Compound & Space group & Functional & Poisson's ratio (Hill) & Polycrystalline longitudinal elastic wave velocity v_l [km s⁻¹] & Isotropic aggregate V_S [km s⁻¹] & Θ_D (elastic) [K] & expt. \\
\hline
cubic GeTe & #225 & PBE & 0.169 & 4.130 & 2.607 & 284.8 & GeTe (R3m): transverse speed of sound 1.74 km/s (polycrystal, 300 K, resonant ultrasound), Debye temperature 166 K (calorimetric, low-temperature limit); GeTe (rhombohedral, R3m): Poisson's ratio 0.25 (ceramic, 300 K, derived from ultrasonic sound velocities), longitudinal speed of sound 3.384 km/s (ceramic, 300 K, ultrasonic flaw detector) \\
half-Heusler ScNiSb & - & LDA & 0.248 & 5.691 & 3.294 & 416.4 & - \\
B1 TiC & - & r2SCAN & 0.205 & 10.31 & 6.282 & 954.6 & Poisson's ratio 0.19 (ceramic, 298 K, hot-pressed, pulse echo overlap), longitudinal speed of sound 10.03 km/s (298 K), transverse speed of sound 6.1 km/s (ceramic, 96% dense, pulse-echo ultrasonic), Debye temperature 923 K \\
ordered Zn2Sn0.5Si0.5O4 & #216 & PBE & 0.383 & 6.048 & 2.630 & 396.4 & - \\